Computed values

crystal; symmetry; case; theory; remark; result; measured
yttrium nickel bismuth antimonide (Y2Ni2BiSb); R3m; -3% biaxial strain in the (0001) plane; DFT-PBEsol; doubtful: the gap is so narrow that the bands may be crossed or inverted; calculated band gap 0.11 eV; -
TaWS2Se2; P-6m2; -; PBE+D3(BJ); -; "density 8.427 g/cm³; mean distance to the nearest neighbour 2.501 Å; lattice constant a 3.290 Å; lattice constant c 12.33 Å; mean distance from the W site to its 6 nearest neighbours 2.537 Å"; -
Zr2CN; C2/m; -; SevenNet-0 (machine-learned potential); -; energy relative to the C2/m order -2.729 meV/atom; -
HoB2; P6/mmm; -; DFT-PBE; -; volume 11.9 Å³ per atom; volume 11.85 Å³/atom (diffraction)
Ge2SSe; -; sheet, +0.5% uniaxial strain in its plane, at right angles to a shortest lattice vector; DFT-PBEsol; -; electron affinity 3.40 eV; -
Th-Bi compound Th5Bi3; P6_3/mcm; -; r²SCAN+D3(BJ)+SOC; doubtful: it includes the strain energy of another functional's geometry; energy of formation -0.51 eV per atom; -
CaMgAsI; Pmm2; +1.5% biaxial strain in the (001) plane; PBE0; -; calculated smallest direct gap 2.819 eV; -
cobalt nickel silicide (CoNi3Si4); Pm; +3% shear strain between [100] and [010]; GFN1-xTB (tight binding); -; "energy relative to the unstrained cell 2.116 meV/atom; shear stress 1.691 GPa"; -
tungsten titanium silicide (WTi3Si4); Pm; -0.5% uniaxial strain along [100]; PET-OMat-S (machine-learned potential); -; "energy relative to the unstrained cell 0.313 meV/atom; uniaxial stress, positive in tension -1.427 GPa"; -
Gd4ZrIn6Al9; R-3m; -; PBE+U; -; net moment 0.00 μB per atom; -
molybdenum rhenium sulfide (MoReS4); -; ultrathin sheet; DFT-PBE; -; work function 4.50 eV; -
BaVO2S; Pmm2; +2.25% uniaxial strain along [010], other dimensions held; DFT (r2SCAN); -; net moment 0.20 μB per atom; -
wurtzite cadmium sulphide; -; -; hybrid DFT (HSE06); -; calculated smallest direct gap 1.873 eV; band gap 2.42 eV (bulk)
SnSSe; P3m1; +2.4% biaxial strain in the (0001) plane, other dimensions held; CHGNet 0.3.0+D3(BJ) (machine-learned potential); -; "energy relative to the unstrained cell 6.931 meV/atom; mean in-plane stress, positive in tension 1.817 GPa"; -
IrNbS4; -; sheet; hybrid DFT (HSE06); -; ionization potential 5.69 eV; -
Mn-Pt compound Mn3Pt; P6_3/mmc; +4.5% uniaxial strain along [1-100], other dimensions held; DFT (LDA); doubtful; energy relative to the unstrained cell 33.27 meV/atom; -
SbNbSe4; Cmmm; -; DFT (LDA); -; "density 5.737 g/cm³; mean distance to the nearest neighbour 2.571 Å; lattice constant a 9.047 Å; lattice constant b 9.094 Å; lattice constant c 3.733 Å; mean distance from the Se site to its 3 nearest neighbours 2.650 Å"; -
strontium copper oxide (SrCu2O2); I4_1/amd; -1.6% biaxial strain in the (001) plane; DFT-PBE; -; static permittivity 14.0; -
cadmium mercury selenide (Cd4HgSe5); P6_3mc; -; DFT (r2SCAN); -; mean electron mass 0.06 electron masses; -
Mg6S3SeTe2; P3m1; -; DFT-PBEsol; -; energy of formation -1.14 eV per atom; -
Hg2Mn2SeTe3; P3m1; -; DFT (r2SCAN); doubtful: it relaxed to a cell whose proportions differ from the given one's by over 8%; net moment 0.77 μB per atom; -
FeCoNi6; P4/mmm; -; PET-OMat-S (machine-learned potential); -; bulk modulus 174 GPa; -
tantalum niobium nitride (Ta2Nb3N5); P-6m2; +1.6% biaxial strain in the (0001) plane; DFT-PBEsol; -; strain normal to the (0001) plane -0.567 %; -
rutile stannic oxide; P4_2/mnm; -; HSEsol; -; calculated band gap 2.23 eV; band gap 3.8 eV (rutile, powder, UV-vis-NIR diffuse reflectance)